Computed values

| Crystal | Symmetry | Case | Functional | V/N [Å³/atom] | experiment |
|---|---|---|---|---|---|
| lead titanium selenide PbTiSe3 | P-1 | - | HSE06 | 26.5 | - |
| intermetallic YPt4In | F-43m | - | HSE06 | 18.1 | - |
| cadmium zinc sulfide CdZnS2 | R3m | - | r²SCAN+SOC | 22.4 | - |
| rock-salt HfC | Fm-3m | +2% biaxial strain in the (111) plane | PET-OMAD-S (machine-learned potential) | 12.6 | - |
| strontium bismuth indium sulfide Sr2BiInS5 | Cmc21 | - | PET-OMat-S+D3(BJ) (machine-learned potential) | 24.6 | - |
| Sc2O2Se | P-3m1 | - | PET-OMAD-S (machine-learned potential) | 14.0 | - |
| CdS | P42/mnm | - | PET-MAD-S 1.6 (machine-learned potential) | 26.5 | CdS (F-43m): volume = 24.81 Å³/atom (diffraction) |
| AlSeCl | P3m1 | - | r²SCAN+D3(BJ) | 25.8 | - |